Computed values

At the PET-MAD-S 1.6 (machine-learned potential) level, zinc-blende GaN (space group F-43m, #216) shows a G_H of 110.2 GPa, a Young's modulus (Voigt–Reuss–Hill average) of 276.9 GPa, a C11 of 273.8 GPa, a C12 of 147.2 GPa, a C44 of 159.8 GPa and a VRH Poisson's ratio of 0.256. Experimentally, it has a C11 of 285 GPa (4.7 K, picosecond acoustics). Experimentally, GaN (F-43m) has a Young's modulus of 293 GPa (film, Berkovich nanoindentation), a C12 of 149 GPa (film, 515 nm, 295 K, surface Brillouin scattering) and a C44 of 157.7 GPa (film, 515 nm, 295 K, surface Brillouin scattering). Experimentally, GaN (P63mc) has a shear modulus of 123 GPa (isotropic average of measured elastic constants) and a Poisson's ratio of 0.255 (isotropic average of measured elastic constants).
According to PET-OMat-S (machine-learned potential), VHf2NbO8 (space group Cmm2) has a G_H of 83.08 GPa, a Young's modulus (Voigt–Reuss–Hill average) of 219.1 GPa, a VRH Poisson's ratio of 0.319, an aggregate compressional wave velocity V_P of 6.616 km s⁻¹, a polycrystalline transverse sound velocity of 3.413 km s⁻¹ and a Θ_D (elastic) of 494.2 K.
At the MACE-MPA-0 (machine-learned potential) level, orthorhombic Ti3VSi4 (space group Pmmm, #47) shows a G_H of 48.92 GPa and a Young's modulus (Voigt–Reuss–Hill average) of 131.2 GPa.
At the GGA-PBEsol level, ScInN2 (space group P4/mmm) shows a G_H of 120.8 GPa, a Young's modulus (Voigt–Reuss–Hill average) of 300.1 GPa, a C11 of 381.6 GPa, a C12 of 83.43 GPa and a C13 of 127.1 GPa.
At the PET-OMAD-S (machine-learned potential) level, monoclinic Hf2ZrCN2 (space group C2/m, #12) (atomic ordering with C2/m symmetry) shows a G_H of 158.1 GPa, a Young's modulus (Voigt–Reuss–Hill average) of 389.2 GPa, an ω_max(Γ) of the simulation cell of 643.0 cm-1 and an energy relative to the ordered C2 structure of -0.973 meV/atom.
According to PET-OMat-S (machine-learned potential), orthorhombic HfVGa4 (space group Pmmm, #47) has a G_H of 46.82 GPa, a Young's modulus (Voigt–Reuss–Hill average) of 121.5 GPa, a VRH Poisson's ratio of 0.298, an aggregate compressional wave velocity V_P of 4.378 km s⁻¹, a polycrystalline transverse sound velocity of 2.350 km s⁻¹ and a Θ_D (elastic) of 306.3 K.
At the PET-MAD-S 1.6 (machine-learned potential) level, hexagonal TaMo3As4 (space group P-6m2, #187) shows a G_H of 121.7 GPa, a Young's modulus (Voigt–Reuss–Hill average) of 295.0 GPa, a C11 of 275.6 GPa, a C12 of 85.51 GPa, a C13 of 109.5 GPa and a C33 of 410.7 GPa.
At the PET-OMat-S (machine-learned potential) level, orthorhombic MnPdPtNi (space group Pmmm, #47) shows a G_H of 73.77 GPa, a Young's modulus (Voigt–Reuss–Hill average) of 190.9 GPa, a VRH Poisson's ratio of 0.294, an aggregate compressional wave velocity V_P of 4.514 km s⁻¹, a polycrystalline transverse sound velocity of 2.437 km s⁻¹ and a Θ_D (elastic) of 337.0 K.